DFT results

CrNO4 (Cmcm); r²SCAN; net magnetic moment μ 0.17 Bohr magnetons per atom
orthorhombic ZnB₂CSi (Pmn2₁, No. 31), +2.4% [100] uniaxial strain; GGA-PBEsol; distance from Si to its farthest first-shell neighbor 2.103 Å; average strain perpendicular to the loading direction -0.244 %
tetragonal MgSn₅S₆ (P4mm, No. 99); r²SCAN+rVV10; ΔHf -0.56 eV atom⁻¹
hexagonal VNb₄C₂N₃ (P-6m2, No. 187), -1.5% [11-20] uniaxial strain; GGA-PBEsol; length of lattice vector c 14.03 Å; mass density 7.819 g/cc; mean nearest-neighbour distance 2.171 Å; shortest C–neighbor distance in the first coordination shell 2.123 Å; distance from C to its farthest first-shell neighbor 2.202 Å; average strain perpendicular to the loading direction 0.360 %
rhombohedral Hg₂SeTe (R3m, No. 160); MACE-MPA-0 (machine-learned potential); volume 34.1 Å³ per atom
Ti3C2Cr (P63/mmc); GGA-PBEsol; net magnetic moment μ 0.33 Bohr magnetons per atom
rhombohedral Ta₂SSe₃ (R3m, No. 160), +1.5% biaxial strain parallel to (0001); PBE+D3(BJ); elastic strain energy 5.898 meV atom⁻¹; average of the two in-plane principal stresses (tension taken as positive) 2.967 GPa
orthorhombic TlBr (thallium(I) bromide) (Cmcm, No. 63); HSE06@PBE; theoretical bandgap 2.74 eV; vs lab value: TlBr (Pm-3m): band gap 2.68 eV
rhombohedral KCrS₂ (potassium chromium disulfide) (R-3m, No. 166); B3LYP; theoretical bandgap 2.78 eV
antifluorite magnesium germanide, at a pressure of 1 GPa; LDA; volume 20.8 Å³ per atom
CaCl2-type calcium bromide, +2.4% biaxial strain parallel to (100); GW (G0W0 from PBE); theoretical bandgap 6.65 eV
orthorhombic Al₂InLa₂Sb (Imm2, No. 44), -2% biaxial strain parallel to (001); GGA-PBE; elastic strain energy 6.626 meV atom⁻¹; average of the two in-plane principal stresses (tension taken as positive) -1.908 GPa
orthorhombic AlCu₂Ag (Cmmm, No. 65); GGA-PBE; softest optical mode frequency at q = 0 (negative if unstable) -34.48 1/cm
hexagonal boron nitride, -0.8% [11-20] uniaxial strain; GFN1-xTB (tight binding); softest optical mode frequency at q = 0 (negative if unstable) 18.26 1/cm
orthorhombic SiGe₇ (Amm2, No. 38); PET-MAD-S 1.6 (machine-learned potential); volume 23.9 Å³ per atom
monoclinic Mo₅W₃N₈ (C2/m, No. 12), +2% [001] uniaxial strain; r²SCAN; distance from W to its farthest first-shell neighbor 2.214 Å; average strain perpendicular to the loading direction -0.467 %
trigonal HgMg₂S₂Se (P3m1, No. 156); GGA-PBEsol; ΔHf -0.96 eV atom⁻¹
cubic Mg₄Se₃S (Pm-3m, No. 221); GGA-PBE; theoretical bandgap 1.88 eV
Fe2Pt3Ni (P2/m), +3% shear strain between [001] and [010]; GGA-PBE; mean nearest-neighbour distance 2.636 Å; shortest Ni–neighbor distance in the first coordination shell 2.656 Å; distance from Ni to its farthest first-shell neighbor 2.727 Å
layered perovskite VSr₂O₄; GGA-PBEsol (remark: doubtful); volume 12.9 Å³ per atom; vs lab value: volume 13.22 Å³/atom (diffraction)
WMoTe4 (Cm), at 4 GPa; PBE+D3(BJ); volume 22.8 Å³ per atom
trigonal ZnCdTe₂ (P3m1, No. 156); PW91; CBM effective mass 0.07 m₀
trigonal B₂NSb (P3m1, No. 156); r²SCAN; density of states within about 0.2 eV of the Fermi energy 0.214 states/eV per atom; average Fermi velocity 4.479 10⁵ m/s
tetragonal PbHfO₃ (lead hafnate) (P4mm, No. 99); GGA-PBE; volume 14.7 Å³ per atom; vs lab value: PbHfO3 (Pbam): volume 14.10 Å³/atom (100 K, diffraction)
tetragonal HfTiO₄ (hafnium titanate) (P-4m2, No. 115), at a pressure of 20 GPa; rSCAN; theoretical bandgap 2.78 eV; vs lab value: HfTiO4 (orthorhombic, Pbcn): optical gap 3.42 eV (film, annealed, indirect allowed transition, XPS Hf:Ti 0.38:0.62, optical absorption)
orthorhombic Co₂Ge (dicobalt germanide) (Pnma, No. 62), -2% biaxial strain parallel to (010); vdW-DF2; net magnetic moment μ 0.34 Bohr magnetons per atom
rock-salt cesium chloride (Fm-3m, No. 225); GW (G0W0 from PBE); theoretical bandgap 7.59 eV; vs lab value: CsCl (Pm-3m): band gap 8.3 eV
rhombohedral Co₈VTi₃ (R3m, No. 160); GGA-PBE; volume 12.1 Å³ per atom
tetragonal Co₂GeSi (P4/mmm, No. 123); LDA; volume 11.0 Å³ per atom
tetragonal Bi₂Zn₄S (P4/mmm, No. 123); GGA-PBE; volume 25.3 Å³ per atom
monoclinic MgGeO₃ (magnesium metagermanate) (C2/m, No. 12), -3% biaxial strain parallel to (001); GGA-PBEsol (remark: doubtful); direction-averaged hole mass mh (harmonic mean) 3.711 m₀
orthorhombic B₂NP (Pmm2, No. 25), at a pressure of 0.5 GPa; GFN1-xTB (tight binding); CBM effective mass 0.56 m₀